DFT results

Calculations on CsBaAs (P4/nmm) with HSE06 yield a calculated band gap E_g of 1.52 eV.
With HSE06, we obtain for RaSrSbH (No. 129) a calculated minimum vertical gap between the valence and conduction bands of 1.20 eV.
With RPBE, we obtain for the (01-12) surface of Ni2Ga2Si (No. 164) (remark: on (01−12), nearest to Si) a RPBE activation energy for CO dissociation from the gas phase of 1.76 eV, an activation barrier E_a for CO(ads) dissociation calculated with the RPBE functional of 2.72 eV, a DFT-RPBE transition state energy for dissociative chemisorption of CO of 1.76 eV and a DFT-RPBE energy of side-by-side CO dissociation products of -0.04 eV.
Calculations on LiPdTe (F-43m) with r²SCAN+rVV10 yield a mean atomic volume of 19.5 Å3/atom.
With HSE06, we obtain for Cs2LiAlCl6 (P-3m1) a calculated minimum vertical gap between the valence and conduction bands of 6.23 eV.
Calculations on CsYHgSe3 (Cmcm) with DD-r²SCANH with spin-orbit coupling yield a calculated band gap E_g of 2.75 eV. Measurements on it find a band gap of 2.54 eV (single crystal, (001) face, single-crystal optical absorption).
Calculations on ordered BaTe0.5Se0.5 (No. 166) with HSE06 yield a calculated minimum vertical gap between the valence and conduction bands of 2.75 eV.
Calculations on BaBe3O4 (No. 190) with HISS yield a HISS-predicted energy gap of 6.64 eV and a calculated excess of the smallest direct bandgap over the fundamental bandgap at the HISS level of 0.10 eV.